Calculated properties

r²SCAN run on trigonal lithium niobate, (11-20) surface plane, 5.1 Å film finished: CBM depth below vacuum = 2.59 eV; vs measured: LiNbO3 (R3c): electron affinity = 1.5 eV
PBE run on AlGaN3Sc (space group I4mm), Zn-on-Ga substitution, 1 in 5 (remark: doubtful: it includes the strain energy of another functional's geometry) finished: energy of substitution = 1.40 eV
PBEsol run on ORb (space group Immm) finished: mh* (harmonic average over directions) = 2.470 m₀, maximum zone-centre vibrational frequency of the computational cell = 842.2 cm-1
optB88-vdW run on Nb2MoSi6 (space group C222) finished: electronic density of states near the Fermi level (within about 0.4 eV) = 0.308 states/eV per atom
LDA run on AlN (aluminum nitride) (space group F-43m), (110) surface plane, 9.3 Å film finished: CBM depth below vacuum = 3.40 eV; vs measured: AlN (wurtzite, P63mc): electron affinity = 1.9 eV (298 K)
PET-MAD-S 1.6+D3(BJ) (machine-learned potential) run on InGaSb2 (space group C2) finished: bulk modulus B = 46 GPa
PBE+D3 run on Bi2Te3-type In2Te3 (space group R-3m), Bi substituting for Te (6-fold site), 4.76% Bi finished: electronic density of states near the Fermi level (within about 0.4 eV) = 0.367 states/eV per atom
HSE03 run on As2In3Sb (space group P3m1), (11-20) surface plane, 8.8 Å film finished: CBM depth below vacuum = 3.84 eV
MS2 run on NiCo2S4 (space group Fd-3m) finished: computed band gap = 0.00 eV; vs measured: band gap = 0 eV (spinel, metallic, no gap)
r²SCAN run on MoW5 (space group Cmmm) finished: electronic density of states near the Fermi level (within about 0.4 eV) = 0.448 states/eV per atom
PET-OMAD-S (machine-learned potential) run on C49 TiSi2 (space group Cmcm) finished: volume per atom = 13.9 Å³/atom; vs measured: TiSi2 (Fddd): volume = 14.14 Å³/atom (diffraction)
BLYP+D3 run on PS3Zn (space group C2/m), 2D sheet, 3 layers finished: CBM depth below vacuum = 3.50 eV
PBE+D3(BJ) run on 2H-VS2 (space group P63/mmc) finished: E_form = -0.99 eV atom⁻¹
PBEsol run on LuIn3 (space group Pm-3m), (111) surface, 10.4 Å film finished: specific surface energy = 0.82 J/m^2
PBE+D3 run on GeP (space group C2/m), sheet, 1 layer finished: mh* (harmonic average over directions) = 0.557 m₀
PBE run on AlGaIn2O6 (space group R3), Zn-on-Al substitution, 1 in 4 finished: lattice parameter a = 5.292 angstrom, length of lattice vector c = 13.95 angstrom, average distance from the dopant site to its 6 nearest neighbors = 2.123 angstrom, ΔV_atom/V_atom = 2.145 %
PET-MAD-S 1.6 (machine-learned potential) run on Ru (ruthenium) (space group Fm-3m), (111) surface plane, 11.0 Å film finished: specific surface energy = 2.33 J/m^2
PBEsol run on WC-type niobium nitride (space group P-6m2), (11-20) surface plane, 7.4 Å film finished: specific surface energy = 3.21 J/m^2
r²SCAN run on BN, sheet finished: lattice parameter a = 2.502 angstrom, thickness t measured between outermost atomic centres = 0.000 angstrom
PBE run on Fe2GeSi (space group P21), (001) surface plane, 4.6 Å film finished: specific surface energy = 1.45 J/m^2
PBE run on WN (tungsten mononitride) (space group P63mc), (10-10) surface plane, 7.5 Å film finished: electronic density of states near the Fermi level (within about 0.4 eV) = 0.560 states/eV per atom
PBEsol run on In3TeSeS, sheet (remark: doubtful) finished: CBM depth below vacuum = 4.48 eV
HSE06@PBE run on rock salt zinc oxide (space group Fm-3m), neutral O-site vacancy, 32-atom cell finished: computed largest spacing between adjacent energy levels near the Fermi level = 2.182 eV, computed energy gap between occupied and unoccupied states = 2.182 eV; vs measured: undoped ZnO (P63mc): band gap = 3.2 eV (300 K)
optB88-vdW run on AgInTe2 (space group R-3m), (11-20) surface, 4.2 Å film finished: valence band maximum below the vacuum level = 5.45 eV
PBEsol run on Pb8S3SeTe4 (space group R-3m) finished: effective mass of electrons = 0.12 m₀
PBEsol+U run on BaO6SrTiZr (space group F-43m) (remark: doubtful: it includes the strain energy of another functional's geometry) finished: energy relative to the composition-weighted average of BaSrTi2O6 and BaSrZr2O6 in their R3m forms = -7.093 meV per atom
HSE06 run on C2GeSi (space group P3m1), neutral C-site vacancy (next to 4 Ge), under -1% of biaxial strain in the (0001) plane, 32-atom cell (remark: doubtful) finished: total magnetization of the cell = 0.500 μ_B, maximum local spin moment = 0.146 μ_B
r²SCAN run on GaMnNi2, (100)-oriented film, about 8 Å thick ({110} on the underlying tetragonal axes), with W for the outermost Mn finished: work function φ = 4.78 eV
PBEsol run on PdNiSi2 (space group P21/m) finished: E_form = -0.58 eV atom⁻¹
PBEsol run on O8Ti3Zr (space group Pm), neutral O-site vacancy (site 8 of 8), 24-atom cell, from the pure elements finished: defect formation energy = 5.63 eV
PET-OMAD-S (machine-learned potential) run on Nb3P4Ta (space group C2) finished: bulk modulus B = 183 GPa
MACE-MPA-0 (machine-learned potential) run on AgAu (space group R-3m), neutral Ag antisite on the Au site, 32-atom cell, Ag-rich finished: defect formation energy = -0.09 eV